A (10-10) film of TaMoFe4 (about 8 Å thick) was studied in DFT-PBEsol, where its unit cell dimension a equals 4.660 Å, its cell parameter along the b axis equals 7.686 Å, its average nearest-neighbour interatomic distance equals 2.403 Å and its z_max − z_min of the atomic positions equals 6.875 Å.
Within HSE06+D3, a 2D form of trigonal La₂SnI₂ (lanthanum tin iodide) in P3̄m1 (1 layer thick) is found to have a calculated VBM–CBM gap of 0.58 eV.
In experiments on Ga2Te5 (I4/m), the smallest direct gap is 1.36 eV (film, optical absorption corrected for scattering). An Al_Te center (4-fold site) in tetragonal digallium pentatelluride (Ga₂Te₅) in I4/m (on 1 of 20 sublattice sites) was studied in DFT-HSE06, where its calculated largest gap near E_F equals 1.195 eV and its calculated highest occupied to lowest unoccupied eigenvalue gap equals 0.000 eV.
Within DFT-HSE06, a Cd_Te⁰ center (site 1 of 6) in monoclinic CdHg₂Zn₃Te₆ (cadmium mercury zinc telluride) in Pm (relative to the pure elements, supercell of 24 atoms) (remark: doubtful: it includes the strain energy of another functional's geometry) is found to have an E_form of 2.49 eV.
tetragonal TaW₈ intermetallic in I4/mmm was studied in EAM (force field), where its bulk modulus equals 293 GPa.
tetragonal Ni₃Pt₅Si₈Ge₈ in I4/mmm was studied in MACE-MPA-0 (machine-learned potential), where its E_form equals -0.33 eV atom⁻¹.
Within PET-OMat-S+D3(BJ) (machine-learned potential), tetragonal AuGaTe₂ (gold gallium telluride) in I4̄2d is found to have a stiffness matrix element C44 of 26.02 GPa, a highest Γ-point phonon frequency of the simulation cell of 197.3 cm-1, a polycrystalline Poisson's ratio ν (Hill average) of 0.337, an isotropic aggregate V_P of 3.286 km s⁻¹, a transverse wave speed c_T in a polycrystalline solid of 1.630 km s⁻¹ and a θ_D^el of 175.5 K.
Within DFT-PBEsol, an In_Ge center in β-molybdenum digermanide in I4/mmm (on 1 of 18 sublattice sites) is found to have a density of states N(E) averaged over approximately E_F ± 0.4 eV of 0.290 states/eV per atom.
cubic LaAlF₆ (lanthanum aluminum fluoride) in Fm3̄m was studied in DFT-PBEsol, where its unit cell dimension a equals 8.258 Å, its calculated density equals 3.301 g cm⁻³, its average nearest-neighbour interatomic distance equals 1.877 Å and its mean interatomic distance between lanthanum and its 6 nearest neighbouring atoms equals 2.314 Å.
Within mBEEF, trigonal Hf₈C₃N₃S₂ in P3̄m1 is found to have a density of states N(E) averaged over approximately E_F ± 0.4 eV of 0.278 states/eV per atom.
Within HISS, cubic lithium hexafluorophosphate (LiPF₆) in Fm3̄m is found to have a calculated VBM–CBM gap of 11.70 eV.
A (100)-oriented surface of tetragonal ZrAu₂Al₂ intermetallic in P4/nmm (slab thickness = 6.1 Å) was studied in DFT-HSE06, where its density of states N(E) averaged over approximately E_F ± 0.2 eV equals 0.487 states/eV per atom.
A H_O center (site 7 of 7) in monoclinic Zn₃Mo₂O₉ (zinc molybdenum oxide) in P2₁/m (on 1 of 18 sublattice sites) was studied in PBEsol+DMFT, where its maximum PM-phase persistent d-shell moment equals 0.898 μB and its largest unscreened (instantaneous) d-shell local moment equals 1.697 μB.
A V_Zr⁰ center in cubic ZrAg₂In intermetallic in Fm3̄m (relative to the pure elements, supercell of 32 atoms) was studied in r2SCAN+SOC (remark: doubtful), where its E_form equals 0.37 eV.
Within r2SCAN+D3(BJ), a Ra_La center (6-fold site) in monoclinic La₃AgO₆ (lanthanum silver oxide) in P2/m (on 1 of 12 sublattice sites) is found to have a net spin magnetization integrated over the cell of 0.980 μB and a largest local spin magnetic moment μ_spin of 0.119 μB.
Within PET-OMat-S (machine-learned potential), tetragonal NbIr₂ intermetallic in I4₁/amd is found to have a VRH shear modulus G of 141.8 GPa, an E_Hill of 363.9 GPa, a stiffness matrix element C11 of 438.0 GPa, a stiffness matrix element C12 of 228.0 GPa, a stiffness matrix element C13 of 186.9 GPa and a stiffness matrix element C33 of 440.4 GPa.
Within DFT-r2SCAN, a (010)-oriented surface of monoclinic PdAgS₄ (palladium silver sulfide) in P2/c (slab thickness = 7.7 Å) is found to have an average nearest-neighbour interatomic distance of 2.164 Å, a slab thickness d between the centres of the outermost atoms of 6.796 Å and a minimum atomic pair distance r_min of 2.046 Å.
orthorhombic FeCo₃Ge (iron cobalt germanide) in Cmcm was studied in DFT-PBEsol, where its softest optical mode frequency at q = 0 (negative if unstable) equals 100.2 cm-1.
Within DFT-r2SCAN, Cd substituting for Au (site 1 of 2) in Ba4Au2AsP in P2/m (1 in 8) is found to have a unit cell dimension a of 8.175 Å, a cell parameter along the b axis of 4.762 Å, a c lattice constant of 8.261 Å, a ⟨d⟩ from the doped site to its 6 NNs of 3.634 Å and a volume change per atom of 1.080 %.
A (100)-oriented surface of tetragonal SmRuGe (samarium ruthenium germanide) in P4/nmm (slab thickness = 4.3 Å) was studied in DFT-PBEsol, where its average nearest-neighbour interatomic distance equals 2.536 Å, its slab thickness d between the centres of the outermost atoms equals 2.329 Å and its minimum atomic pair distance r_min equals 2.442 Å.
In experiments on HoCu2Si2 (I4/mmm), the ordered moment is 8.2 μB (for Ho). Within DFT-r2SCAN, tetragonal HoCu₂Si₂ (holmium copper silicide) in I4/mmm is found to have a density of states N(E) averaged over approximately E_F ± 0.4 eV of 0.713 states/eV per atom, a spin polarization around the Fermi energy of -67.70 % and a largest local spin magnetic moment μ_spin of 3.841 μB.
Within DFT-HSE06, a V_Zn⁰ center in orthorhombic Cd₃ZnSe₂Te₂ in Amm2 (supercell of 32 atoms) (remark: doubtful: the run may have ended in a false, metastable or unconverged electronic or spin state) is found to have a calculated largest gap near E_F of 1.521 eV and a calculated highest occupied to lowest unoccupied eigenvalue gap of 0.000 eV.
Within HISS, Ti substituting for Cr in AlB2-type CrB2 in P6/mmm (1 in 8) is found to have a density of states N(E) averaged over approximately E_F ± 0.4 eV of 0.159 states/eV per atom, a spin polarization around the Fermi energy of 13.69 %, a net spin magnetization integrated over the cell of 16.48 μB and a largest local spin magnetic moment μ_spin of 2.602 μB.
A neutral N vacancy (site 3 of 4) in Sn3Ge2SiN8 in R3m (56-atom cell) was studied in HISS (remark: doubtful), where its net spin magnetization integrated over the cell equals 1 μB.